Calculated properties

tetragonal Ge2LaMnPd (space group I-4m2, #119), at 10 GPa by r²SCAN -> electronic DOS in a window of about ±0.2 eV centered on the Fermi energy 0.307 states/eV per atom, spin polarization near the Fermi level 12.85 %, maximum local spin moment 3.828 Bohr magnetons
zircon-type LuO4P, -1.5% uniaxial strain along [001] by PET-OMat-S (machine-learned potential) -> directionally averaged lattice thermal conductivity κ_L at 300 K 12.42 W/m-K, lattice thermal conductivity κ_⊥ (normal to c) at 300 K 10.38 W/m-K, lattice thermal conductivity in the c direction at 300 K 16.50 W/m-K, mean phonon thermal conductivity κ_ph at 300 K, excluding phonon-isotope scattering 12.44 W/m-K; vs expt.: unstrained LuO4P (I41/amd): thermal conductivity 11.97 W/(m K) (polycrystal, 98% dense, 293 K, from thermal diffusivity and specific heat)
InVO4 (space group Cmcm), +0.8% uniaxial strain along [100] by HSE06+BSE -> E_b (lowest direct exciton) 1.053 eV, E_opt (first bright exciton) 3.771 eV, refractive index at 589 nm including excitonic effects 2.102
Mg4LaSi3 (space group P4/mmm) by PBEsol -> bulk elastic modulus 64 GPa